Simulation summary

formula & space group & system & method & atomic volume [Å³ per atom] & experiment \\
\hline
RbAu & Pm-3m & - & r2SCAN & 34 & volume = 34.41 Å³/atom (293 K, diffraction) \\
Na$_2$GeSe$_3$ & Cc, monoclinic & - & r2SCAN+rVV10 & 28 & - \\
Cs$_2$AcTe$_2$ & R$\bar{3}$m, rhombohedral & - & r2SCAN+rVV10 & 56 & - \\
LuPd3 & Pm-3m & - & PBE & 17 & volume = 16.35 Å³/atom (diffraction) \\
Si$_3$As$_4$O$_{12}$ & R3, rhombohedral & - & PBE & 26 & - \\
YBC & Cmcm & - & rev-vdW-DF2 & 13 & - \\
SrPa2O6 & Cmmm & - & r2SCAN & 14 & - \\
Cu$_2$TlSb$_2$ & I4/mmm, tetragonal & - & r2SCAN+rVV10 & 22 & - \\
CoPtBe$_2$ & I4/mmm, tetragonal & - & r2SCAN & 10 & - \\
NaMn$_2$AsS & I4mm, tetragonal & - & r2SCAN & 21 & - \\
La$_2$Mg$_3$Bi$_4$ & P$\bar{3}$m1, trigonal & - & PBE & 34 & - \\
CrMoCl6 & P-31m & - & PBE & 32 & - \\
alpha-rhenium(IV) oxide & - & - & r2SCAN & 11 & ReO2 (Pbcn): volume = 10.41 Å³/atom (diffraction) \\
KAgNi$_2$F$_6$ & Pmn2$_1$, orthorhombic & - & r2SCAN+U & 13 & - \\
Ag$_2$CdSnSe$_4$ & Pmn2$_1$, orthorhombic & no spin & r2SCAN+rVV10 & 27 & - \\
Na$_2$AcAuO$_2$ & P$\bar{3}$m1, trigonal & - & r2SCAN & 20 & - \\
CdAs2 & I4122 & - & r2SCAN & 25 & - \\
Mn$_2$NiAl & I$\bar{4}$m2, tetragonal & - & r2SCAN+rVV10 & 12 & - \\
Ag$_2$BaTe$_2$ & Pnma, orthorhombic & - & r2SCAN & 30 & - \\
B2 caesium fluoride & - & - & PBE & 25 & CsF (Fm-3m): volume = 27.11 Å³/atom (diffraction) \\
Cu2NiO4 & R3m & - & r2SCAN & 10 & - \\
LiAl$_3$ & P6$_3$/mmc, hexagonal & - & r2SCAN & 16 & - \\
RuVO$_4$ & Cm, monoclinic & no spin & r2SCAN & 10 & - \\
CaThSi$_2$Se$_6$ & R3, rhombohedral & - & rev-vdW-DF2 & 28 & - \\